crystal & space group & case & theory & remark & volume [Å³ per atom] & lab value \\
\hline
AlSCl & P3m1 & uniaxially strained by +1.5% along [1-100] & PET-OMAD-S+D3(BJ) (machine-learned potential) & - & 22.2 & - \\
ordered HgSn0.5Si0.5As2 & I-42m & - & hybrid DFT (HSE06) & - & 26.2 & - \\
Mg3BN3 & P4/mmm & - & DFT (LDA) & - & 10.5 & Mg3BN3 (P63/mmc): volume = 12.46 Å³/atom (diffraction) \\
Zn2SnSe4 & I-4 & - & rVV10 & - & 26.4 & - \\
Na2TlNbO4 & I-42m & (001) plane strained biaxially by -3% & MACE-MPA-0 (machine-learned potential) & doubtful: it relaxed to a cell whose proportions differ from the given one's by over 8% & 18.3 & - \\
Ge4Si & R3m & - & MACE-MPA-0 (machine-learned potential) & - & 22.7 & - \\
CdSc3Ag2 & P4/mmm & - & DFT-PBEsol & - & 20.0 & - \\
RbLiZrF6 & P312 & - & LAK & - & 16.8 & - \\
SrZn2P4 & I4/mmm & - & DFT-PBEsol & - & 20.3 & - \\
ordered Mg0.2Zn0.8Se0.2Te0.8 & Imm2 & uniaxially strained by +1.2% along [001] & DFT (LDA) & - & 27.3 & - \\
InAl2B2N5 & Imm2 & uniaxially strained by -1.5% along [001] & SOGGA11 & - & 9.0 & - \\
SrZn2 & P4/nmm & - & r2SCAN+D3(BJ) & - & 24.0 & SrZn2 (Imma): volume = 24.28 Å³/atom (diffraction) \\
Xe & Pm-3n & - & r2SCAN+D3(BJ) & - & 65.4 & - \\
AlSe & R-3m & - & HSE06+D3 & - & 25.5 & - \\
PdAg4Sn & C2/m & - & r2SCAN+rVV10 & - & 17.3 & - \\
Ca2HfS4 & I4/mmm & - & hybrid DFT (HSE06) & - & 24.3 & - \\
Sr2HgO3 & R-3m & - & SCAN+rVV10 & - & 18.8 & - \\
zircon-type ScVO4 & I41/amd & - & hybrid DFT (HSE06) & - & 11.7 & volume = 11.79 Å³/atom (296 K, diffraction) \\
Ti5Pt3 & Cmmm & - & optB88-vdW & - & 15.9 & - \\
ordered Ba0.5Sr0.5HfO3 & R3 & - & MS0 & - & 15.4 & - \\
Sr4CdHgAs4 & Cm & - & hybrid DFT (HSE06) & - & 29.0 & - \\
ZnCd2O3 & Cmc21 & - & DFT-PBEsol & - & 14.5 & - \\
LaAgZn2 & F-43m & - & PBEsol+SOC & - & 20.3 & - \\
W2IrNi & Pmmm & - & DFT-PBEsol & - & 13.9 & - \\